{"compound": "CdNiSn2N4", "space_group": "P222_1", "system": "2 + 2 superlattice", "method": "r²SCAN", "magnetization M [μ_B/atom]": 0.25}
{"compound": "NaCuMnTeSe", "space_group": "P3m1", "system": "3 + 3 superlattice", "method": "r²SCAN", "magnetization M [μ_B/atom]": 1.00}
{"compound": "MoFePt2", "space_group": "P4/mmm", "method": "HISS", "magnetization M [μ_B/atom]": 0.87}
{"compound": "TiCrMo2C2N2", "space_group": "P3m1", "system": "1 + 1 superlattice", "method": "PBEsol", "magnetization M [μ_B/atom]": 0.06}
{"compound": "WMnO4", "space_group": "Cmcm", "method": "PBEsol+U", "remark": "not the ground state", "magnetization M [μ_B/atom]": 0.83}
{"compound": "NbWFe2Co8", "space_group": "P-4m2", "system": "2 + 2 superlattice", "method": "HSE06", "magnetization M [μ_B/atom]": 1.60}
{"compound": "TiCoPdIn", "space_group": "P4/nmm", "method": "PBEsol", "magnetization M [μ_B/atom]": 0.12}
{"compound": "Fe3CoAl2In2", "space_group": "P4mm", "system": "2 + 2 superlattice", "method": "WC", "magnetization M [μ_B/atom]": 0.48}
{"compound": "TbYCuInC", "space_group": "Pmmm", "system": "1 + 1 superlattice", "method": "MVS", "magnetization M [μ_B/atom]": 1.25}
{"compound": "1T-CrTe2", "space_group": "P-3m1", "method": "SCAN+rVV10", "magnetization M [μ_B/atom]": 0.83, "experiment": "saturation moment per atom 0.7 μB (magnetisation)"}
{"compound": "FeCo2Ni2", "space_group": "P4/m", "system": "1 + 1 superlattice", "method": "PBEsol", "magnetization M [μ_B/atom]": 1.41}
{"compound": "FeNiZn4CdAg", "space_group": "Pmm2", "system": "2 + 2 superlattice", "method": "r²SCAN", "remark": "doubtful", "magnetization M [μ_B/atom]": 0.33}
{"compound": "Ir3PtCo2", "space_group": "P3m1", "method": "PBEsol", "magnetization M [μ_B/atom]": 0.64}
{"compound": "HfVSe4", "space_group": "P-3m1", "system": "1 + 1 superlattice", "method": "r²SCAN+D3(BJ)", "magnetization M [μ_B/atom]": 0.18}
{"compound": "Co8FeAg", "space_group": "P2/c", "system": "2 + 2 superlattice", "method": "HSE06", "magnetization M [μ_B/atom]": 1.84}
{"compound": "Co10CuPd", "space_group": "P-6m2", "system": "1 + 1 superlattice", "method": "PBEsol", "magnetization M [μ_B/atom]": 1.33}
{"compound": "FeCo2Ir2ZnGa2", "space_group": "P4mm", "system": "1 + 1 superlattice", "method": "LDA", "magnetization M [μ_B/atom]": 0.58}
{"compound": "CaFeRuNi3", "space_group": "P6/mmm", "system": "2 + 2 superlattice", "method": "r²SCAN", "magnetization M [μ_B/atom]": 1.07}
{"compound": "Fe2CoNi2Ir7", "space_group": "Cmm2", "system": "2 + 2 superlattice", "method": "r²SCAN", "magnetization M [μ_B/atom]": 0.80}
{"compound": "ordered Mo0.5W0.5Co4Pt", "space_group": "Pmn2_1", "system": "2 + 2 superlattice", "method": "PBEsol", "magnetization M [μ_B/atom]": 0.45}
{"compound": "Au2MnRhS4", "space_group": "P2", "system": "1 + 1 superlattice", "method": "PBEsol", "magnetization M [μ_B/atom]": 0.25}
{"compound": "MnCo2Sn", "space_group": "Fm-3m", "method": "HSE12s", "magnetization M [μ_B/atom]": 1.84, "experiment": "saturation moment per atom 1.27 μB (saturation magnetisation)"}
{"compound": "CrTi2HfC2N2", "space_group": "Cm", "system": "2 + 2 superlattice", "method": "PBEsol", "magnetization M [μ_B/atom]": 0.24}
{"compound": "ordered Hf0.5Ti0.5Fe4Zn", "space_group": "P-4m2", "system": "1 + 1 superlattice", "method": "v2-sregTM", "remark": "doubtful: differences from other cells or methods may come from unequal k-meshes, smearings or other settings", "magnetization M [μ_B/atom]": 0.99}